Measurements on Sr3(PO4)2 (R-3m) find a = 5.378, c = 19.754 Å (diffraction). With revPBE+D3, we obtain for α-Sr3(PO4)2 in #166 a lattice parameter a of 5.412 angstrom and a unit-cell parameter c of 19.849 angstrom.

When RbTi2(PO4)3 (R-3c) is measured, a = 8.35, c = 23.43 Å (rhombohedral). Calculations on NZP-type RbTi2(PO4)3 with PBE yield a lattice parameter a of 8.440 angstrom and a unit-cell parameter c of 23.795 angstrom.